{"compound": "cubic MgCd3S4", "space_group": "No. 215", "method": "r2SCAN+rVV10", "lattice thermal conductivity along a at 300 K by the Boltzmann equation in r2SCAN [W/(m K)]": 7.79, "lattice thermal conductivity along b at 300 K by the Boltzmann equation in r2SCAN [W/(m K)]": 7.79, "lattice thermal conductivity along c at 300 K by the Boltzmann equation in r2SCAN [W/(m K)]": 7.79, "free path beyond which half of the heat is carried at 300 K by the Boltzmann equation in r2SCAN [nm]": 136.9, "mean lattice thermal conductivity with one isotope of each element at 300 K by the Boltzmann equation in r2SCAN [W/(m K)]": 8.01, "share of the heat-carrying phonons' scattering that is by four-phonon collisions at 300 K by the Boltzmann equation in r2SCAN [%]": 26.9}
{"compound": "cubic Cu7Zn9", "space_group": "No. 221", "method": "r²SCAN", "shear modulus [GPa]": 36, "Young's modulus [GPa]": 100}
{"compound": "monoclinic Sn5S6", "space_group": "No. 12", "method": "r2SCAN+rVV10", "shear modulus [GPa]": 22, "Young's modulus [GPa]": 56}
{"compound": "cubic Hf2TcIr", "space_group": "No. 225", "system": "(211) surface plane", "method": "r²SCAN", "work function [eV]": 3.60}
{"compound": "trigonal Mn2Fe3Al4", "space_group": "No. 164", "method": "PBEsol, harmonic", "remark": "relaxed again to a volume 9% smaller than its try's", "lowest optical phonon at Γ (negative if imaginary) by PBEsol [cm⁻¹]": 136, "highest phonon at Γ without the LO shift by PBEsol [cm⁻¹]": 391, "lowest phonon among the waves that double the cell (negative if imaginary) by PBEsol [cm⁻¹]": 60, "most imaginary phonon (negative, or 0 if there is none) by PBEsol [cm⁻¹]": 0, "top of the phonon spectrum by PBEsol [cm⁻¹]": 414, "mean phonon frequency by PBEsol [cm⁻¹]": 251}
{"compound": "orthorhombic KSrVO4 (potassium strontium vanadate)", "space_group": "No. 62", "method": "r2SCAN+rVV10", "magnetic moment [μB per atom]": 0.00}
{"compound": "tetragonal Ti5Te4", "space_group": "No. 87", "system": "(110) surface plane", "method": "r2SCAN+rVV10", "surface energy [J/m²]": 0.49}
{"compound": "monoclinic SrCa2AlN3", "space_group": "No. 14", "system": "(100) surface plane", "method": "r²SCAN", "surface energy [J/m²]": 0.91}
{"compound": "trigonal Pr2O2S (praseodymium oxysulfide)", "space_group": "No. 164", "system": "(01-11) surface plane", "method": "r²SCAN", "surface energy [J/m²]": 0.73}
{"compound": "tetragonal NiHf2N2", "space_group": "No. 139", "system": "(110) surface plane, spin-unpolarized", "method": "r²SCAN", "work function [eV]": 3.18}
{"compound": "tetragonal TlY5Te4", "space_group": "No. 87", "method": "PBEsol", "phonon-limited resistivity at 300 K along the best direction [μΩ cm]": 35.60, "ratio of the highest to the lowest resistivity by direction": 1.18, "phonon-limited resistivity at 77 K by Ziman's formula [μΩ cm]": 7.60, "rise of the phonon-limited resistivity with temperature at 300 K [% per K]": 0.349, "Drude lifetime of the electrons at 300 K [fs]": 10.8, "plasma energy in PBEsol [eV]": 3.37}
{"compound": "BaMn2O4", "space_group": "Pbcm", "method": "HSE06, on the structure from r2SCAN+U", "electronic permittivity": 4.59}
{"compound": "cubic Nb3In", "space_group": "No. 223", "system": "(321) surface plane", "method": "r²SCAN", "surface energy [J/m²]": 2.06}
{"compound": "monoclinic Bi3Se4Br", "space_group": "No. 12", "method": "r2SCAN+rVV10", "lattice thermal conductivity in its best direction at 300 K by the Boltzmann equation in r2SCAN [W/(m K)]": 1.41}
{"compound": "cubic ZnTe (zinc telluride)", "space_group": "No. 216", "system": "temperature: 300, grain: 20", "observed": "thermal conductivity 0.18 W/(cm K) (cubic, 300 K), thermal conductivity 18 W/(m K) (300 K)", "method": "Boltzmann equation in PET-MAD, on a structure that the potential relaxed and DFT didn't", "share of the lattice thermal conductivity that is tunnelling between modes at 300 K by the Boltzmann equation in a learned potential [%]": 0.98, "share of the heat-carrying phonons' scattering that is by four-phonon collisions at 300 K by the Boltzmann equation in a learned potential [%]": 23.4, "free path beyond which half of the heat is carried at 300 K by the Boltzmann equation in a learned potential [nm]": 741.7, "lattice thermal conductivity along a at 300 K by the Boltzmann equation in a learned potential [W/(m K)]": 28.19, "lattice thermal conductivity along b at 300 K by the Boltzmann equation in a learned potential [W/(m K)]": 28.19, "lattice thermal conductivity along c at 300 K by the Boltzmann equation in a learned potential [W/(m K)]": 28.19}
{"compound": "tetragonal Ca2TiO4", "space_group": "No. 91", "method": "r2SCANh", "theoretical least direct gap [eV]": 4.64, "density [g/cm³]": 3.39, "energy above competing phases [meV/atom]": 59}